Formula & Space group & System & Functional & Remark & Result & observed \\
\hline
MoTe$_{8}$W$_{3}$ & - & ultrathin sheet & HSE06@PBE & - & ionization potential (IP) 4.8 eV & - \\
MgZnTe2 & Pmc21 & - & HSE06@PBE & - & calculated minimum direct band gap 2.313 eV & - \\
HfO$_{6}$SnSr$_{2}$ & I4/m & uniaxial strain ε = -1% along [110] & SevenNet-0+D3(BJ) (machine-learned potential) & without LO-TO splitting & top zone-centre optical mode 775 cm⁻¹ & - \\
B2 PtTi & - & - & DFT-PBEsol & - & density of states N(E) averaged over approximately E$_{F}$ ± 0.2 eV 1.393 states/eV per atom; mean Fermi velocity ⟨v$_{F}$⟩ 3.978 10⁵ m/s & - \\
Ga$_{2}$SSe & P2$_{1}$/m & - & PBE+D3(BJ) & without LO-TO splitting & top zone-centre optical mode 334 cm⁻¹ & GaSe0.5S0.5 (alloy, layered hexagonal, P63/mmc): highest zone-centre phonon = 340 cm⁻¹ (Raman spectroscopy) \\
Mn$_{2}$PdPt & P4mm & - & DFT-r2SCAN & not the ground state & density of states N(E) averaged over approximately E$_{F}$ ± 0.2 eV 0.826 states/eV per atom; mean Fermi velocity ⟨v$_{F}$⟩ 3.743 10⁵ m/s; spin polarization near E$_{F}$ -0.99 %; largest local magnetic moment (spin contribution) 3.659 μB & Mn2PdPt (L1_0 (CuAu-I type), Pt/Pd disordered, P4/mmm): ordered moment = 4.093 μB (for Mn, 296 K, neutron powder diffraction) \\
O$_{6}$Sc$_{2}$SrZr & R32 & - & DFT-PBEsol & - & V/N 12 Å³/atom & - \\
BiGeSbTe4 & - & freestanding sheet & DFT-PBE & doubtful & ionization potential (IP) 5.2 eV & - \\
AgCr$_{2}$K$_{3}$O$_{8}$ & P$\bar{3}$m1 & - & MACE-MPA-0 (machine-learned potential) & - & V/N 17 Å³/atom & - \\
AgAlSeS & I212121 & -3% biaxial strain in the (001) plane, other dimensions held & DFT-HSE06 & - & calculated minimum direct band gap 2.932 eV & - \\
AuInSn$_{2}$ & P4mm & - & revTPSS & doubtful: the k-mesh, or the interpolation on it, may be too coarse & density of states N(E) averaged over approximately E$_{F}$ ± 0.2 eV 0.456 states/eV per atom; mean Fermi velocity ⟨v$_{F}$⟩ 8.082 10⁵ m/s & - \\
MgNiO$_{8}$Ti$_{4}$ & F$\bar{4}$3m & - & rSCAN & - & density of states N(E) averaged over approximately E$_{F}$ ± 0.4 eV 0.550 states/eV per atom & - \\
Pt & Fm-3m & - & revPBE & - & density of states N(E) averaged over approximately E$_{F}$ ± 0.2 eV 1.910 states/eV per atom; mean Fermi velocity ⟨v$_{F}$⟩ 3.987 10⁵ m/s; arithmetic mean of the Voigt and Reuss shear moduli 54.91 GPa; Young's modulus E in the Hill approximation 153.0 GPa; C$_{11}$ 297.2 GPa; C$_{12}$ 210.8 GPa & shear modulus = 61 GPa (polycrystal, 291 K, pure, cast), Young's modulus = 170 GPa (polycrystal, wire), C11 = 346.7 GPa (cubic, single crystal), C12 = 251 GPa (fcc) \\
AgLaOTe & P3m1 & - & DFT-PBEsol & - & E$_{form}$ -1.5 eV atom⁻¹ & - \\
CuInSn & Cm & - & DFT-PBEsol & - & V/N 21 Å³/atom & - \\
monoclinic HfO$_{2}$ & - & pressure: 3 GPa & DFT-PBEsol & - & average electron effective mass 1.18 m0 & - \\
N$_{8}$Si$_{3}$Zr$_{3}$ & R3 & uniaxial strain ε = +0.5% along [0001] & DFT-PBE & - & average electron effective mass 0.96 m0 & - \\
InGa5N6 & P3m1 & - & PET-OMat-S (machine-learned potential) & - & V/N 12 Å³/atom & - \\
MoN$_{2}$Nb & P4/mmm & - & DFT-PBEsol & - & bulk modulus K 347 GPa & - \\
Si$_{5}$Sn$_{3}$ & Cm & uniaxial strain ε = -3.6% along [100] & LAK & - & calculated VBM–CBM gap 0.0 eV & - \\
Cd$_{3}$In & Immm & uniaxial strain ε = -1.6% along [100] & PET-MAD-S 1.6 (machine-learned potential) & - & V/N 23 Å³/atom & - \\
S & Pm$\bar{3}$m & - & DFT (LDA) & - & density 3.278 g cm⁻³; average nearest-neighbor distance 2.532 Å; cell parameter a 2.532 Å; avg. NN distance at the S site (6 neighbors) 2.532 Å & S (phase not stated): density = 2 g/cm³ (293 K, lower of two allotrope values) \\
Sr2MgGe2O7 & P-421m & - & rigid-ion Morse (force field) & - & V/N 16 Å³/atom & - \\
Ge$_{4}$N$_{8}$SiSn & R3m & +1% (0001) biaxial strain, out-of-plane dimension fixed & DFT-r2SCAN & - & calculated VBM–CBM gap 2.0 eV & - \\